A 2D sheet of 6H-I2Pb (3 monolayers) was studied in HSE06@PBE, where its calculated E_gap equals 3.0 eV. As measured, I2Pb (R-3m) has a band gap of 2.8 eV (film, 2 layers, scanning tunnelling spectroscopy). The (001) surface of rock-salt PbTe (Fm-3m) (16.1 Å film) was studied in HSE06@PBE, where its calculated E_gap equals 1.2 eV. Experimentally, bulk PbTe (rock-salt, Fm-3m) has a band gap of 0.3 eV. Within HSE06, a film with its surfaces parallel to the (11-20) planes of Bi (around 9 angstroms thick, outermost bismuth swapped out for tin) is found to have a calculated E_gap of 0.0 eV. Within HSE06, MoSe4W (C2/m, monoclinic) is found to have a calculated E_gap of 1.3 eV. Experimentally, Mo0.5W0.5Se2 (monolayer, P63/mmc) has an optical gap of 1.57 eV (monolayer, 300 K, photoluminescence). Within rev-vdW-DF2, a sheet of W4SeS7 (R3m) (1 layer) is found to have a calculated E_gap of 1.9 eV. Within vdW-DF2, Mo2W3 (Fmmm, orthorhombic) is found to have a calculated E_gap of 0.0 eV. A 2D sheet of I2La (I4/mmm, tetragonal) (2 monolayers) was studied in revPBE, where its calculated E_gap equals 0.0 eV. Experimentally, bulk I2La (I4/mmm) has a band gap of 0 eV (metallic, no gap). O3SnZn(001) surface (C2/m, monoclinic) (22.9 Å thick layer) was studied in WC, where its calculated E_gap equals 1.5 eV. In experiments on bulk O3SnZn (R-3), the band gap is 3.7 eV (powder, optical absorption). Within RPBE, AsGa4Sb3 (P-43m, cubic) is found to have a calculated E_gap of 0.0 eV. Measurements on GaAs0.25Sb0.75 (alloy, F-43m) find a band gap of 0.68 eV (polycrystal, 300 K, optical). The (100) surface of Ga2AlP3 (I-4m2) (7.7 Å film) was studied in PBEsol+D3(BJ), where its calculated E_gap equals 1.2 eV. Within HSE06, a sheet of Bi2Sb2Te5Se is found to have a calculated E_gap of 1.1 eV. Within HSE06@PBE, Hf4O12SnZr (I222, orthorhombic) is found to have a calculated E_gap of 5.6 eV. Al4Ni(10-11) surface (R-3m, rhombohedral) (4.9 Å thick layer) was studied in LDA, where its calculated E_gap equals 0.0 eV. Within PBE+D3, a 2D sheet of S7SeSn4 (P3m1, trigonal) (layer number N = 1) is found to have a calculated E_gap of 1.3 eV. M'-type O4TaY(010) surface (5.4 Å thick layer) was studied in AM05, where its calculated E_gap equals 4.6 eV. Measurements on O4TaY (P2/c) find an optical gap of 5.1 eV (at an unstated temperature, from absorption and luminescence, on a powder). C40 Si2V(0001) surface (10.5 Å thick layer) was studied in PBEsol, where its calculated E_gap equals 0.0 eV. Experiment gives bulk Si2V (P6222) a band gap of 0 eV (a metal, no gap). Within HSE06, Hf3S2Se2Si4Zr (I4mm, tetragonal) is found to have a calculated E_gap of 0.0 eV. Within PBE, Ca4OF6 (P42/nmc) is found to have a calculated E_gap of 5.0 eV. Within LDA, the (010) surface of CaHfSi2 (Amm2) (4.0 Å film) is found to have a calculated E_gap of 0.0 eV. Within r2SCAN+rVV10, Ru2TaTi (Fm-3m, cubic) is found to have a calculated E_gap of 0.0 eV. Within LDA, CsCl-type OsZr is found to have a calculated E_gap of 0.0 eV. Experimentally, it has a band gap of 0 eV (a metal, no gap). GaInN2 (P3m1, trigonal) was studied in AM05, where its calculated E_gap equals 0.4 eV. In experiments on In0.5Ga0.5N (alloy, wurtzite, P63mc), the band gap is 1.75 eV (film, 295 K, optical absorption). Within LAK, a 2D sheet of C (Fmmm, orthorhombic) (layer number N = 1) is found to have a calculated E_gap of 0.0 eV. Experimentally, C (graphene) has a band gap of 0.5 eV (monolayer, film, epitaxial layer periodically bonded to SiC substrate, grown at 1360 C; not free-standing graphene, angle-resolved photoemission). The (110) surface of NbRuCoAl (P4mm) (8.7 Å film) was studied in PW91, where its calculated E_gap equals 0.0 eV.